First-principles data

compound; symmetry; case; method; remark; result; experiment
hexagonal intermetallic ThAg2; P6/mmm; -; PET-MAD-S 1.6 (machine-learned potential); -; average volume per atom 23 Å³/atom; volume = 22.65 Å³/atom (diffraction)
rhombohedral Al2PAs; R3m; point defect Vac_Al⁰ (next to 1 As and 3 P), under +1.2% of biaxial strain in the (0001) plane ({111} on the underlying cubic axes), 52-atom cell; GGA-PBEsol; -; "average displacement of first-nearest-neighbor atoms away from the defect site -0.157 Å; largest host-atom relaxation distance 0.514 Å"; -
WSTe; P3m1; P substituting for Te (site 1 of 4), 1 in 12; PET-OMAD-S (machine-learned potential); doubtful: it includes the strain energy of another functional's geometry; energy of substitution -0.5 eV; -
monoclinic SbGaSe2Te; C2/m; -; PBE+D3(BJ); -; "lattice parameter a 18.87 Å; lattice constant b 3.919 Å; lattice parameter c 6.907 Å; theoretical density 6.241 g/cm^3; mean nearest-neighbour distance 2.708 Å; angle β between the conventional lattice vectors a and c 96.36 degrees"; -
rhombohedral Sb2Te3; R-3m; -; MACE-MPA-0+D3(BJ) (machine-learned potential); -; average volume per atom 32 Å³/atom; volume = 31.97 Å³/atom (302 K, diffraction)
tetragonal intermetallic PtNiGa2; P4/mmm; -; GGA-PBEsol; -; "lattice parameter a 3.016 Å; lattice parameter c 5.851 Å; theoretical density 12.27 g/cm^3; mean nearest-neighbour distance 2.553 Å; shortest interatomic distance d_min 2.518 Å"; -
L10 CoNi; -; (110)-oriented surface, 10.3 Å film; GGA-PBEsol; -; magnetic moment per atom 1.2 μB/atom; -
NiAs-type CrSb; P6_3/mmc; (11-20)-oriented surface, 7.9 Å film; GGA-PBEsol; -; magnetic moment per atom 1.4 μB/atom; -
tetragonal titanium niobium oxide TiNbO4; I-4m2; (100)-oriented surface, 7.8 Å film; GGA-PBEsol; -; electronic DOS in a window of about ±0.2 eV centered on the Fermi energy 0.179 states/eV per atom; -
hexagonal intermetallic Pt2CdSn; P-6m2; -; r2SCAN meta-GGA; -; "electronic DOS in a window of about ±0.2 eV centered on the Fermi energy 0.344 states/eV per atom; mean Fermi velocity ⟨vF⟩ 8.293 10⁵ m/s"; -
rhombohedral Ga2PSb; R3m; (11-20)-oriented surface, 8.3 Å film; GGA-PBE; -; theoretical band-gap energy 0.9 eV; -
tetragonal zirconium oxide ZrO2; P4_2/nmc; (101)-oriented surface, 8.8 Å film; HSE06 hybrid DFT; -; theoretical band-gap energy 5.3 eV; bulk ZrO2 (tetragonal, P42/nmc): band gap = 5.8 eV
Lu2O3; P-3m1; (0001) surface, 16.9 Å film; HSE06@PBE; -; valence band maximum below the vacuum level 7.9 eV; -
monoclinic lanthanum gadolinium oxide LaGd3O6; Pm; -; HSE06 hybrid DFT; -; "theoretical max. energy gap near EF 5.278 eV; theoretical E_gap (HOMO-LUMO) 5.278 eV; highest spin magnetic moment among all atomic sites 6.862 Bohr magnetons"; -
monoclinic GeCSi10; Cm; -; PET-OMAD-S (machine-learned potential); -; average volume per atom 18 Å³/atom; -
GaAlP2; P-4m2; neutral Ga vacancy, 32-atom cell; DFT-LDA; -; "average displacement of first-nearest-neighbor atoms away from the defect site -0.167 Å; largest host-atom relaxation distance 0.197 Å"; -
monoclinic AgAsO2; C2; (001)-oriented surface, 12.6 Å film; GGA-PBEsol; -; electron affinity (EA) 2.9 eV; -
HfVPd2Ni4Ge4; I4mm; -; GGA-PBEsol; -; average volume per atom 14 Å³/atom; -
thortveitite-type In2Ge2O7; C2/m; (110) surface, 16.0 Å film; GGA-PBEsol; doubtful: it includes the strain energy of another functional's geometry; E_surf 1.0 J m-2; -
PtGa; -; (001) film, about 8 Å thick, with Al for the outermost Pt; r2SCAN meta-GGA; doubtful; E_vac − EF 4.2 eV; -
cubic cadmium oxide CdO; F-43m; (110)-oriented surface, 9.0 Å film; PBE+D3; doubtful: it includes the strain energy of another functional's geometry; E_surf 1.0 J m-2; CdO (Fm-3m): mean surface energy = 0.5 J/m² (rough surface enthalpy from heat of dissolution of powder, heat of solution calorimetry)
tetragonal lanthanum nickel germanide LaNi2Ge2; I4/mmm; (100)-oriented surface, 4.2 Å film; r2SCAN meta-GGA; -; electronic DOS in a window of about ±0.2 eV centered on the Fermi energy 0.800 states/eV per atom; -
α-Ga2O3; -; point defect Vac_O⁰, 40-atom cell, Ga-rich; DFT-LDA; -; formation energy E_f 1.6 eV; -
cubic iridium silicide IrSi2; Fm-3m; point defect Ir_i⁰, 48-atom cell, Si-rich; GGA-PBEsol; -; formation energy E_f 1.5 eV; -